{"compound": "AgGaCl4", "space_group": "I-4, no. 82", "method": "MACE-MPA-0 (machine-learned potential)", "V/N [Å³/atom]": 33.1}
{"compound": "Fe4Pd5", "space_group": "I4/mmm", "method": "mBEEF", "V/N [Å³/atom]": 13.7}
{"compound": "EuMnSbF", "space_group": "Pmmn, no. 59", "system": "under 3 GPa", "method": "PET-OMat-S (machine-learned potential)", "V/N [Å³/atom]": 18.8, "measured": "EuMnSbF (P4/nmm) at ambient pressure: volume 21.93 Å³/atom (293 K, diffraction)"}
{"compound": "BaRh2Zn", "space_group": "R-3m, no. 166", "method": "PBEsol", "V/N [Å³/atom]": 22.9}
{"compound": "LiLu2AuO2Te2", "space_group": "P-4m2, no. 115", "method": "r2SCAN", "V/N [Å³/atom]": 19.1}
{"compound": "Mo3N2", "space_group": "R-3m, no. 166", "method": "MS0", "V/N [Å³/atom]": 11.2}
{"compound": "hexagonal MoP", "system": "+1.6% uniaxial strain parallel to [1-100]", "method": "OFR2", "V/N [Å³/atom]": 14.4, "measured": "unstrained MoP (P-6m2): volume 14.35 Å³/atom (diffraction)"}
{"compound": "MoCu3", "space_group": "P63/mmc", "method": "BEEF-vdW", "V/N [Å³/atom]": 13.3}
{"compound": "Rb2Li2SeTe", "space_group": "P4mm, no. 99", "method": "r2SCAN", "V/N [Å³/atom]": 29.5}
{"compound": "HfS3", "space_group": "P21/m, no. 11", "method": "rVV10", "V/N [Å³/atom]": 21.0}
{"compound": "Cs2O", "space_group": "Fm-3m, no. 225", "method": "PBEsol", "V/N [Å³/atom]": 29.6, "measured": "Cs2O (R-3m): volume 33.10 Å³/atom (diffraction)"}
{"compound": "Mg3RhGa2", "space_group": "Immm, no. 71", "system": "-1% uniaxial strain parallel to [100]", "method": "r2SCAN+SOC", "V/N [Å³/atom]": 17.8}